## alunite (KAl3(SO4)2(OH)6)
PBEsol results
elastic constant C33: 71.1 GPa
elastic constant C44: 42.8 GPa
elastic constant C66: 68.8 GPa

## Be3Al2Si6O18 (No. 192)
r²SCAN+rVV10 results
elastic constant C33: 290 GPa
elastic constant C44: 65.2 GPa
elastic constant C66: 89.8 GPa
measured: C33 283.4 GPa (hexagonal, single crystal, 298 K), C44 66 GPa (beryl, single crystal, adiabatic), C66 91 GPa (beryl, single crystal, adiabatic)

## hexagonal La2O3
RPBE results
elastic constant C33: 122 GPa
elastic constant C44: 49.4 GPa
elastic constant C66: 37.0 GPa

## fluorite-type AuIn2
rVV10 results
elastic constant C33: 68.6 GPa
elastic constant C44: 15.6 GPa
elastic constant C66: 15.6 GPa

## eulytite (Bi4Si3O12)
vdW-DF-cx results
elastic constant C33: 146 GPa
elastic constant C44: 50.5 GPa
elastic constant C66: 50.5 GPa

## hexagonal MgB2
PBEsol results
elastic constant C33: 267 GPa
elastic constant C44: 75.3 GPa
elastic constant C66: 185 GPa

## AlB2-type CrB2 (No. 191)
vdW-DF-cx results
elastic constant C33: 442 GPa
elastic constant C44: 159 GPa
elastic constant C66: 236 GPa
measured: C33 343.3 GPa (single crystal, 300 K, rectangular parallelepiped resonance), C44 143.1 GPa (single crystal, 300 K, rectangular parallelepiped resonance), C66 233.2 GPa (single crystal, 300 K, rectangular parallelepiped resonance)

## dwornikite (NiSO4·H2O)
PBE+D3 results
remark: D3 may have made this false
elastic constant C33: 96.7 GPa
elastic constant C44: 35.5 GPa
elastic constant C66: 25.5 GPa